* LaMg3P3 (Pnma): HSE06 hybrid DFT computed lowest direct bandgap 1.06 eV
* sodium hafnate (C2/m, #12): GW (G0W0 from r²SCAN) computed bandgap energy 7.33 eV
* BaCu₂ (P6/mmm, #191), (101̄2) surface: r2SCAN meta-GGA surface energy per unit area 0.75 J/m²
* Hf₂Bi (P4/nmm, #129): r²SCAN+rVV10 volumetric mass density 13.09 g cm⁻³, signed distance to the hull of all other phases (positive above) 105 meV/atom, cohesive energy (E_coh) 5.44 eV per atom, total density of states (TDOS) at E_F 0.78 per eV per atom
* CdSbBO₅ (C2/c, #15): HSE06 hybrid DFT computed bandgap energy 3.93 eV
* MgIn2O2Cl4 (C2/m), gap: HSE06, wavelength: 589, thickness: 500: r²SCAN with independent particles and HSE06's gap, at long wavelengths independent-particle refractive index in the long-wavelength limit 1.82, independent-particle birefringence Δn in the long-wavelength limit 0.056
* PbThF₈ (P4̄, #81): PET-MAD, harmonic (on a structure that the potential relaxed and DFT didn't) frequency of the softest zone-centre optic mode with a machine-learning interatomic potential (negative when imaginary) 105 1/cm, highest Γ-point phonon frequency without LO-TO splitting (machine-learning potential) 580 1/cm, lowest phonon frequency at cell-doubling wavevectors from a machine-learning potential (negative if imaginary) 59 1/cm, imaginary soft-mode frequency from an ML potential (most negative value, 0 if none) 0 1/cm, upper limit of the phonon spectrum predicted by an ML potential 580 1/cm, MLIP-predicted mean phonon wavenumber 249 1/cm
* ScOCl (R-3m): r2SCAN meta-GGA mean atomic volume 16.9 A^3/atom
* 1T-titanium disulfide: vdW-DF-cx mean atomic volume 18.3 A^3/atom [experiment: volume 19.14 Å³/atom (diffraction)]
* LaDySi (Pnma, #62), (102) surface: r2SCAN meta-GGA surface energy per unit area 1.06 J/m²
* La₂PO₂ (P1̄, #2): r2SCAN meta-GGA volumetric mass density 5.19 g cm⁻³, cohesive energy (E_coh) 6.33 eV per atom
* Re3As7 (Im-3m), compare: mixture: LDA against the same mixture LDA energy relative to the mixture of competing phases -39 meV/atom
* CrB-type ThRh: GGA-PBE net magnetic moment μ 0.00 μB/atom
* crystal of CuGaO₂ grown at anion share 1, copper share 1 and a temperature of 900 °C, with beryllium doping of 10^18.5 per cm³: VASP (PBEsol with hybrid band edges) log10 of the compensating charge density in e/cm³ 19.77
* ErAl₂Si₂ (P3̄m1, #164): r2SCAN meta-GGA mean atomic volume 19.6 A^3/atom
* CaLaTeI₃ (P2₁/m, #11), (101) surface: r²SCAN+rVV10 surface energy per unit area 0.23 J/m²